DFT results

LiAg3O2 (space group Ibam) was studied in PBE, where its maximum first-shell O–neighbour separation r_max equals 2.150 Å. trigonal NbCrN₂ (space group P3m1) was studied in r2SCAN, where its D(E) averaged from about 0.2 eV below to about 0.2 eV above EF equals 0.425 states/eV per atom, its Fermi-surface average of vF equals 3.915 10⁵ m/s, its spin polarisation in the vicinity of the Fermi level equals 2.27 % and its max. atomic spin moment ms equals 2.036 μ_B. Within HSE06@PBE, rhombohedral K₄CdAs₂ (space group R3̄m) is found to have a theoretical band gap of 1.25 eV. O1-NiO2 (space group P-3m1) (+0.5% biaxial strain in the (0001) plane) was studied in PBE+D3(BJ), where its cell length a equals 2.832 Å, its c equals 4.374 Å, its crystal density equals 4.956 g/cm³, its average nearest-neighbor distance ⟨dNN⟩ equals 1.885 Å, its shortest Ni–X distance (X in the first shell) equals 1.885 Å and its maximum first-shell Ni–neighbour separation r_max equals 1.885 Å. Within r²SCAN+rVV10, hexagonal CsMnI₃ (cesium manganese triiodide) (space group P6₃/mmc) is found to have an electron effective mass m* of 1.87 m_e. Experiment gives ZnS (phase not stated) a formation enthalpy of -205 kJ/mol (298 K). rock-salt zinc monosulfide was studied in r2SCAN, where its ΔEf equals -0.67 eV/atom. P2V2O7 (space group P21/c) was studied in PBE+U, where its volume per atom equals 11.6 Å3/atom. BaTl2 (space group P63/mmc) (+1% biaxial strain in the (0001) plane) was studied in PBEsol, where its volume per atom equals 33.4 Å3/atom. Measurements on SbI3Cl8 (P-1) find a = 7.09 Å (single crystal, single-crystal X-ray diffraction, on the paper's own axes). Within PBE+D3(BJ), triclinic SbI₃Cl₈ (space group P1̄) (+1% uniaxial strain along [100]) is found to have a cell length a of 7.178 Å, a b-axis length of 7.109 Å, a c of 7.692 Å, a crystal density of 3.385 g/cm³, an average nearest-neighbor distance ⟨dNN⟩ of 2.448 Å and a shortest I–X distance (X in the first shell) of 2.386 Å. orthorhombic ordered Zr₀.₂₅Ti₀.₇₅Si (space group Pmmm) (+2% uniaxial strain along [100]) was studied in PBEsol, where its volume per atom equals 15.0 Å3/atom. Within BLYP, tetragonal MgAg₂SiS₄ (space group I4̄) is found to have a volume per atom of 23.5 Å3/atom. C15 KBi₂ (+3.6% biaxial strain in the (001) plane, other dimensions held) was studied in PET-MAD-S 1.6 (machine-learned potential), where its strain energy Es equals 20.05 meV atom⁻¹ and its mean in-plane stress σ∥ (positive = tensile) equals 2.272 GPa. As measured, FeGa2S4 (P-3m1) has a volume of 19.91 Å³/atom (diffraction). Within PBEsol, tetragonal FeGa₂S₄ (iron thiogallate) (space group P4̄2m) (remark: not the ground state) is found to have a volume per atom of 20.1 Å3/atom. Within PBE, orthorhombic NbMnAs₅ (space group Pnma) is found to have a volume per atom of 18.4 Å3/atom. Experiment gives Li3Bi (Fm-3m) a band gap of 0.7 eV (thermal gap). cubic Li3Bi (space group Fm-3m) was studied in GW (G0W0@PBE), where its theoretical band gap equals 0.90 eV. rhombohedral Ru₂N (space group R3̄m) (+5.4% shear strain between [0001] and [1-100]) was studied in rSCAN, where its D(E) averaged from about 0.2 eV below to about 0.2 eV above EF equals 1.032 states/eV per atom, its Fermi-surface average of vF equals 4.348 10⁵ m/s, its strain energy Es equals 4.575 meV atom⁻¹ and its shear stress equals 2.207 GPa. Cd4MnSe5 (space group R3m) (at 2 GPa) was studied in r2SCAN, where its max. atomic spin moment ms equals 4.406 μ_B. Within PBEsol, a sheet of SnSO4 is found to have a theoretical minimum direct band gap of 4.446 eV. Within PBE, orthorhombic ordered Cd₀.₅Zn₀.₅S₀.₅Se₀.₅ (space group Pmm2) (-1.6% biaxial strain in the (001) plane) is found to have an electron effective mass m* of 0.10 m_e. In experiments on Ga0.25Al0.75N (alloy, wurtzite, P63mc), the band gap is 5.25 eV (film, 300 K, deep-UV photoluminescence). Within HSE06@PBE, tetragonal ordered Ga₀.₂₅Al₀.₇₅N (space group P4̄m2) (-2.4% biaxial strain in the (110) plane) is found to have a theoretical minimum direct band gap of 4.530 eV. Within PBE0@PBE, trigonal Al₂GaP₂As (space group P3m1) (+1.5% biaxial strain in the (10-10) plane) is found to have a theoretical band gap of 2.39 eV. Within SevenNet-l3i5 (machine-learned potential), orthorhombic ordered SrHf₀.₅Ti₀.₅O₃ (space group Amm2) is found to have a volume per atom of 13.4 Å3/atom. When unstrained Ni3Fe (Pm-3m) is measured, the volume is 11.14 Å³/atom (diffraction). Within PBEsol, L12 Ni3Fe (space group Pm-3m) (+2.4% biaxial strain in the (001) plane) is found to have a volume per atom of 10.8 Å3/atom. Within PBEsol, NbCoCu (space group Imma) (+1.6% biaxial strain in the (001) plane) is found to have a D(E) averaged from about 0.2 eV below to about 0.2 eV above EF of 1.289 states/eV per atom, a spin polarisation in the vicinity of the Fermi level of 5.51 %, a max. atomic spin moment ms of 0.256 μ_B, a strain energy Es of 5.976 meV atom⁻¹ and a mean in-plane stress σ∥ (positive = tensile) of 4.581 GPa. trigonal Mo₇RuN₈ (space group P3̄m1) was studied in PBEsol, where its D(E) averaged from about 0.4 eV below to about 0.4 eV above EF equals 0.483 states/eV per atom. monoclinic CdIn₂SnSb₄ (space group Cm) (-0.75% biaxial strain in the (001) plane) was studied in PBEsol, where its maximum first-shell Cd–neighbour separation r_max equals 2.841 Å and its relative change in the (001) interplanar spacing equals 0.708 %. Within LDA, AlGa3As4 (space group Pm) is found to have a crystal density of 4.980 g/cm³ and an average nearest-neighbor distance ⟨dNN⟩ of 2.435 Å. FeSi-type RuGe was studied in PBEsol, where its volume per atom equals 14.1 Å3/atom. A two-dimensional crystal of HfSSe (+3.2% uniaxial strain along a shortest lattice vector, other dimensions held) was studied in PBE, where its conduction band minimum below the vacuum level equals 4.97 eV. Within PBE, rhombohedral CuZnSn₂O₆ (space group R3) (on the lattice of CdZnSn2O6) is found to have a total magnetic moment per atom of 0.10 μB/atom. As measured, Ni3TeO6 (R3) has an ordered moment of 2.03 μB (for Ni, neutron powder diffraction). Within PBE+U, rhombohedral Ni₃TeO₆ (trinickel tellurate) (space group R3) (spins ferromagnetic) is found to have a max. atomic spin moment ms of 1.672 μ_B. Within PBE, Fe2SSe (space group P21/m) is found to have a shortest Fe–X distance (X in the first shell) of 2.260 Å and a maximum first-shell Fe–neighbour separation r_max of 2.789 Å.